{"compound": "Ni6AuZn5", "space_group": "P2/m", "system": "neutral Au-on-Ni antisite (next to 2 Au, 4 Ni and 6 Zn), 24-atom cell", "method": "rMS-RPBEl", "DOS near EF (about ±0.4 eV) [states/eV per atom]": 0.402}
{"compound": "K2PtI6", "space_group": "P4/mnc", "system": "Br substituting for I (5-fold site), 1 in 24", "method": "DFT-PBEsol", "unit-cell parameter a [Å]": 7.372, "unit-cell edge length c [Å]": 11.84, "average distance from the dopant site to its nearest neighbor [Å]": 2.523, "lattice volume change on a per-atom basis [%]": -0.533}
{"compound": "O7 Sc1 Ti2 Y1", "space_group": "#5", "method": "SevenNet-0 (machine-learned potential)", "ΔHf [eV atom⁻¹]": -3.4}
{"compound": "Ba2 In1 O6 Re1", "space_group": "#225", "method": "DFT-r2SCAN", "unit-cell parameter a [Å]": 8.245, "measured": "a = 8.258 Å"}
{"compound": "P1 Zr1", "space_group": "#160", "system": "Sb_P center (site 2 of 2), 1 of 14 replaced", "method": "OFR2", "remark": "doubtful: it includes the strain energy of another functional's geometry", "substitution energy E_sub [eV]": 2.6}
{"compound": "Au14 Cu1 Ge1", "space_group": "#38", "system": "V_Au[0] center (site 1 of 7), 32 atoms per supercell, pure elements as reference", "method": "OFR2", "remark": "doubtful: it includes the strain energy of another functional's geometry", "defect formation enthalpy ΔHf [eV]": 0.6}
{"compound": "Cs1 F3 Na2", "space_group": "#71", "method": "SOGGA", "effective mass of electrons [m_0]": 0.50}
{"compound": "Cu1 Mg2 Ni1", "space_group": "#225", "method": "DFT (LDA)", "bulk modulus B [GPa]": 91}
{"compound": "Sn1 Ti2", "space_group": "#194", "system": "Lu_Ti center (11-fold site), with 8.33% lutetium", "method": "r²SCAN+SOC", "remark": "doubtful: the average over energy may be far from the value at the Fermi level itself, and can even change the other way", "DOS near EF (about ±0.4 eV) [states/eV per atom]": 0.858}
{"compound": "ordered Ta0.5Nb0.5Mo", "space_group": "#35", "method": "r²SCAN+SOC", "remark": "doubtful: it includes the strain energy of another functional's geometry", "ΔHf [eV atom⁻¹]": -0.1}
{"compound": "Br1 La1 O1", "system": "(101) slab, t ≈ 14 Å, outermost La atoms replaced with Y", "method": "DFT-r2SCAN", "electron affinity [eV]": 1.1}
{"compound": "C1 Mo1 Ti1 (11-20)", "space_group": "#160", "system": "t_film = 9.1 Å", "method": "MS-PBEl", "remark": "doubtful: it includes the strain energy of another functional's geometry", "γ_surf [J/m²]": 3.1}
{"compound": "Mo5 V2 (001)", "space_group": "#12", "system": "t_film = 13.6 Å", "method": "r²SCAN+rVV10+SOC", "DOS near EF (about ±0.2 eV) [states/eV per atom]": 0.656}
{"compound": "B2 Cr1 Ir5 Sc2", "space_group": "#127", "system": "O_B center, 1 of 8 replaced", "method": "PBEsol+DMFT", "largest lasting magnetic moment of any d shell in the paramagnetic regime [μ_B]": 2.841, "highest instantaneous on-site magnetic moment of the d electrons [μ_B]": 3.212}
{"compound": "Ca4 In3 Mg1", "space_group": "#166", "system": "Ga_In center (14-fold site), 1 of 12 replaced", "method": "rMS-RPBEl", "DOS near EF (about ±0.4 eV) [states/eV per atom]": 0.485}
{"compound": "Sr2Ca2Bi2S", "space_group": "I4/mmm", "system": "(100) surface, 5.2 Å film", "method": "HSE12", "electron affinity [eV]": 2.1}